First-principles data

According to DFT (PBE), zinc-blende CdTe (F-43m) (-1.2% biaxial strain in the (001) plane) has a theoretical band gap of 0.6 eV. Experimentally, unstrained CdTe (F-43m) has a band gap of 1.45 eV (298 K).
At the DFT (PBEsol) level, tetragonal AlGaP2 (P-4m2) (biaxial ε∥ = -1.6%, (100) plane) shows a mh* (harmonic average over directions) of 0.283 m_e, an energy difference ΔE with respect to the unstrained lattice of 6.066 meV/atom and a mean in-plane stress (negative in compression) of -2.943 GPa.
At the DFT (PBEsol) level, trigonal N6NbTa3V2 (P321) (biaxial ε∥ = +1.6%, (0001) plane) shows a theoretical band gap of 0.0 eV.
According to DFT-LDA, Hg2AuBi (F-43m) has a DOS near EF (about ±0.2 eV) of 0.536 states/eV per atom and an average Fermi velocity of 7.751 10⁵ m/s.
At the r2SCAN+SOC level, monoclinic C2GeSi4Sn (Pm) (biaxial ε∥ = +4.5%, (100) plane) shows a theoretical band gap of 0.0 eV.
According to DFT (PBEsol), IrNiGeSi (Pmn21) (+4.5% shear strain between [010] and [001]) has a DOS near EF (about ±0.2 eV) of 0.195 states/eV per atom, an energy difference ΔE with respect to the unstrained lattice of 11.76 meV/atom and a shear stress of 6.025 GPa.
At the DFT (PBEsol) level, orthorhombic AuCsO (Cmcm) shows an orientationally averaged electronic relative permittivity εr,∞ of 4.016 and a directionally averaged long-wavelength refractive index of 2.004.
According to WC, rock salt GeS (Fm-3m) has a formation energy from the elements of -0.3 eV per atom. Measurements on GeS (orthorhombic, Pnma) find a formation enthalpy of -69 kJ/mol.
According to vdW-DF-cx, InGaZnO4 (R3m) (+2.4% biaxial strain in the (0001) plane, other dimensions held) has an energy difference ΔE with respect to the unstrained lattice of 14.70 meV/atom and a mean in-plane stress (negative in compression) of 7.656 GPa.
According to WC, trigonal AsGa2Sb (P3m1) has a cell volume per atom of 26 A^3/atom.
At the revPBE level, orthorhombic AuPdSn8 (C222) (-3% uniaxial deformation along [010]) shows a theoretical band gap of 0.0 eV.
At the DFT-LDA level, orthorhombic MnNiPdPt (Pmmm) shows a theoretical band gap of 0.0 eV.
At the mBJ level, orthorhombic O6Ti2Zr (Immm) shows a me* of 1.69 m_e.
According to GFN1-xTB (tight binding), 2H-AsIn (biaxial ε∥ = +2.4%, (11-20) plane) (remark: without LO-TO splitting) has a highest-frequency Γ mode without LO–TO splitting of 223 cm⁻¹. In experiments on AsIn (P63mc), the highest zone-centre phonon is 217.2 cm⁻¹ (nanostructure, 78 K, Raman scattering).
At the DFT (PBE) level, tetragonal CoHfNiSi2 (I-4m2) (-3% uniaxial deformation along [001]) shows a cell volume per atom of 13 A^3/atom.
At the PET-OMAD-S+D3(BJ) (machine-learned potential) level, rhombohedral SbScSe2Te (R3m) shows a lowest optical phonon frequency at Γ (imaginary shown as negative) of 64.81 cm⁻¹.
At the PET-OMat-S (machine-learned potential) level, tetragonal Co2Fe4MnNi3 (P4mm) shows a modulus of rigidity (Hill average) of 76.38 GPa, a VRH Young's modulus of 194.9 GPa, a stiffness matrix element C11 of 282.9 GPa, a stiffness matrix element C12 of 17.99 GPa, a stiffness matrix element C13 of 121.5 GPa and a stiffness matrix element C33 of 227.7 GPa.
At the DFT-LDA level, monoclinic GeN2OSi (Cc) (biaxial ε∥ = -1.5%, (001) plane) shows a me* of 0.48 m_e.
According to DFT (r2SCAN), a 2D sheet of Nb3S4Se4W (+3% in-plane uniaxial strain perpendicular to the shortest lattice vector) has a theoretical band gap of 0.0 eV.
At the DFT (PBEsol) level, Ba2ZrTiO6 (P4/mmm) (+2% biaxial strain in the (001) plane, other dimensions held) shows a theoretical minimum vertical band gap of 2.176 eV.
At the hybrid DFT (HSE06) level, rhombohedral BiLi2NbO6 (R3) (biaxial ε∥ = +2%, (0001) plane) shows a theoretical band gap of 0.3 eV.
At the DFT (PBE) level, BaSc2TiO6 (R32) (at 2.5 GPa) shows a cell volume per atom of 13 A^3/atom.
According to DFT (PBEsol), orthorhombic CoCuNb (Imma) (+2.4% uniaxial deformation along [001]) has a theoretical band gap of 0.0 eV.
According to DFT (PBE), Ba2O3 (I41md) has a D_calc of 5.423 g/cc, an average nearest-neighbor distance of 2.199 Å, a lattice constant a of 5.470 Å, a c-axis lattice parameter of 13.21 Å and a mean radius of the first coordination shell around the oxygen site of 2.469 Å.
At the GLLB-SC level, rhombohedral C2HfSi (R3m) (biaxial ε∥ = -1%, (0001) plane) shows a theoretical minimum vertical band gap of 2.386 eV.
According to DFT (r2SCAN), cubic Hf (Fm-3m) has a DOS near EF (about ±0.2 eV) of 1.354 states/eV per atom, an average Fermi velocity of 4.544 10⁵ m/s, a modulus of rigidity (Hill average) of 48.32 GPa, a VRH Young's modulus of 125.5 GPa, a stiffness matrix element C11 of 139.8 GPa and a stiffness matrix element C12 of 85.67 GPa. In experiments on Hf (A3, P63/mmc), the Young's modulus is 137 GPa. In experiments on Hf (P63/mmc), the shear modulus is 55.8 GPa (single crystal, Hill average of measured single-crystal constants).
According to PET-OMat-S (machine-learned potential), monoclinic AlGa2N6Sc3 (Cm) has a formation energy from the elements of -1.2 eV per atom.
At the AM05 level, orthorhombic MoSi4TaZr2 (Pmm2) shows a DOS near EF (about ±0.2 eV) of 0.524 states/eV per atom.
At the rSCAN level, tetragonal AlN2Sc (P4/mmm) shows a stiffness matrix element C33 of 412.7 GPa and a stiffness matrix element C44 of 219.6 GPa.
At the PET-OMAD-S (machine-learned potential) level, Ga3AlB2N6 (Cm) shows a lowest optical phonon frequency at Γ (imaginary shown as negative) of 82.14 cm⁻¹.
At the DFT (PBE) level, a 2D sheet of S4TiV shows an E_vac − EF of 5.7 eV.
At the HSE06@PBE level, monoclinic GeO6Si2 (C2) (biaxial ε∥ = -1.6%, (010) plane) shows a theoretical minimum vertical band gap of 6.749 eV.